Task: estimate the DFT-PBEsol result for BiFePbBaO6 (F-43m, #216) (no spin).
Answer: atomic volume 14 Å³/atom

Q: What does DFT-PBE give for Mn2HoCSb (Cmcm, #63)?
A: The atomic volume is 16 Å³/atom.

Q: What does PET-MAD-S 1.6 (machine-learned potential) give for InAgKCsCl6 (P4/nmm, #129)?
A: The atomic volume is 28 Å³/atom.

Task: estimate the vdW-DF-cx result for SnPdNiAg (Amm2, #38).
Answer: atomic volume 16 Å³/atom

Task: estimate the DFT-PBEsol result for MnFePtCo5 (Pmmm).
Answer: atomic volume 11 Å³/atom

Task: estimate the DFT-PBEsol result for Au3K2 (Immm, #71).
Answer: atomic volume 26 Å³/atom
When it is measured, the volume is 27.04 Å³/atom (diffraction).

Q: What does PBE+D3(BJ) give for orthorhombic tridymite (SiO2) (C222_1, #20)?
A: The atomic volume is 13 Å³/atom.
Experiment gives it a volume of 15.08 Å³/atom (diffraction).

Q: What does SCAN give for PbMg2SeTe2 (Imm2) (+1% uniaxial strain along [010])?
A: The atomic volume is 35 Å³/atom.